Crystal	Symmetry	System	experiment	Theory	Remark	Result
monoclinic VMn2Se3	Pm	substitutional Os on the Mn site (Os(Mn)) (8-fold site), 1 in 8	-	rVV10	-	lattice parameter a 7.126 Å; lattice constant b 3.508 Å; cell length c 9.788 Å; mean dopant-site bond length (CN = 8) 2.582 Å; change in average atomic volume -1.506 %
orthorhombic CoPt3Ni3	Imm2	-	-	LDA	-	density of electronic states g(E) within roughly 0.2 eV on either side of the Fermi level 1.321 states/eV per atom; spin polarization near the Fermi level -52.75 %; largest on-site spin moment 1.817 Bohr magnetons
(010)-oriented orthorhombic GeSe surface	Imm2	15.8 Å film	-	r²SCAN+rVV10	-	surface energy 0.31 J/m^2
orthorhombic NbWS3Te	Pmm2	-	-	HSE06	-	density of electronic states g(E) within roughly 0.4 eV on either side of the Fermi level 0.282 states/eV per atom
monoclinic Cs2BaI4	C2/m	neutral Ba vacancy (VBa), 28-atom cell	-	r²SCAN	-	average nearest-neighbor outward relaxation at the defect site 0.355 Å; maximum change in position of a host atom 2.098 Å
(11-20)-oriented trigonal CrTi2MoN4 surface	P3m1	7.0 Å film	-	MACE-MPA-0 (machine-learned potential)	-	surface energy 2.00 J/m^2
HfIr2In	I4/mmm	(100) surface, 6.4 Å film	-	r²SCAN+D3(BJ)+SOC	-	work function 4.30 eV
cubic ordered Mg0.25Cd0.75Te	P-43m	-	-	SCAN	-	E_f -0.61 eV/atom
ilmenite-type MgGeO3	R-3	Hf substituting for Mg, 1 in 8	undoped MgGeO3 (Pbca): optical gap 5.68 eV (polycrystal, 295 K, diffuse reflectance)	r²SCANh	-	calculated largest gap near E_F 3.098 eV; calculated energy separation between the highest filled and lowest empty states 2.418 eV
tetragonal Co2AgS4	I4_1/amd	substitutional P on the S site (PS), 1 in 16	-	N12	-	density of electronic states g(E) within roughly 0.4 eV on either side of the Fermi level 0.492 states/eV per atom
monoclinic TiSn2TaSe8	C2/m	neutral Sn on the Se site (SnSe) (site 3 of 4), 24-atom cell	-	HSE06+D3(BJ)	-	density of electronic states g(E) within roughly 0.4 eV on either side of the Fermi level 0.272 states/eV per atom
(110)-oriented tetragonal Rh3Pt surface	P4/mmm	3.8 Å film	-	TASK	-	work function 5.07 eV
monoclinic SrAl4O7	C2/c	substitutional Te on the Al site (TeAl) (site 1 of 2), 1 in 8	-	HSE06	-	energy of substitution 8.76 eV
trigonal Cd5HgSe3Te3	P3m1	neutral Se vacancy (VSe) (site 2 of 3), 36-atom cell, from the pure elements	-	r²SCAN	-	defect formation enthalpy ΔH_f 3.17 eV
rhombohedral CaB2GeO6	R-3	substitutional Cr on the Ge site (CrGe), 1 in 4	-	r²SCAN	-	energy of substitution -0.43 eV
monoclinic ordered CaRhSi0.5Ge0.5N	P2_1/m	-	-	PET-OMAD-S (machine-learned potential)	-	E_f -0.97 eV/atom
Sc2FeCo3	P63/mmc	-	-	r²SCAN	doubtful	elastic stiffness constant C44 36.09 GPa; ν_H 0.377; v_L (polycrystal) 5.353 km/s; transverse sound velocity v_t of the polycrystalline aggregate 2.378 km/s; Debye temperature derived from elastic moduli 331.4 K
(110)-oriented tetragonal HgSb2 surface	I4_1/amd	8.2 Å film	-	PBEsol	-	surface energy 0.28 J/m^2
cubic CuBC4N4	P-43m	-	-	PBEsol+DMFT	-	largest long-lived d-shell local moment in the paramagnetic state 0.003 Bohr magnetons; largest unscreened (instantaneous) d-shell local moment 0.350 Bohr magnetons
Sc4PdZnGa2	R-3m	(11-20) surface, 9.3 Å film	-	SevenNet-0 (machine-learned potential)	-	surface energy 1.01 J/m^2
wurtzstannite Cu2ZnSnS4	-	substitutional I on the S site (IS) (site 3 of 3), 1 in 16	-	SOGGA	doubtful	net magnetic moment of the simulation cell (spin only) 0.002 Bohr magnetons; largest on-site spin moment 0.000 Bohr magnetons
MnCu2In	Fm-3m	(110) surface, 8.6 Å film	-	r²SCAN	-	density of electronic states g(E) within roughly 0.2 eV on either side of the Fermi level 0.446 states/eV per atom; largest on-site spin moment 4.351 Bohr magnetons
tetragonal TaCo4Al5	P4/mmm	-	-	PET-OMat-S (machine-learned potential)	-	elastic stiffness constant C44 132.2 GPa; ν_H 0.259; v_L (polycrystal) 6.421 km/s; transverse sound velocity v_t of the polycrystalline aggregate 3.663 km/s; Debye temperature derived from elastic moduli 520.8 K
(110)-oriented orthorhombic BaCaHgBi2 surface	Cmc2_1	9.4 Å film	-	vdW-DF-cx	-	calculated VBM–CBM gap 0.54 eV
triclinic ZnHg2S3	P1	-	-	rVV10	-	V/N 23.0 Å3/atom
orthorhombic NbRu2Zn	Immm	-	-	PBEsol+DMFT	-	largest long-lived d-shell local moment in the paramagnetic state 0.111 Bohr magnetons; largest unscreened (instantaneous) d-shell local moment 1.678 Bohr magnetons; quasiparticle mass renormalisation 1.156
cubic TaNb6In	Pm-3	-	-	HSE06	-	density of electronic states g(E) within roughly 0.4 eV on either side of the Fermi level 0.753 states/eV per atom
Tl2MnSiSe4	I-42m	(100) surface, 4.0 Å film	-	HSE06	not the ground state	largest on-site spin moment 4.559 Bohr magnetons
Ag5Al2	I4/mmm	(110) surface, 6.5 Å film	-	PBEsol	-	surface energy 1.06 J/m^2
monoclinic Ni2PdSn4	C2/m	-	-	HISS	-	density of electronic states g(E) within roughly 0.4 eV on either side of the Fermi level 0.258 states/eV per atom
(010)-oriented monoclinic LiSbS surface	P2_1/m	10.9 Å film	-	HISS+SOC	-	calculated VBM–CBM gap 0.00 eV
(11-20)-oriented rhombohedral Ti2CuAl4 surface	R3m	5.6 Å film	-	PBEsol	-	density of electronic states g(E) within roughly 0.2 eV on either side of the Fermi level 0.881 states/eV per atom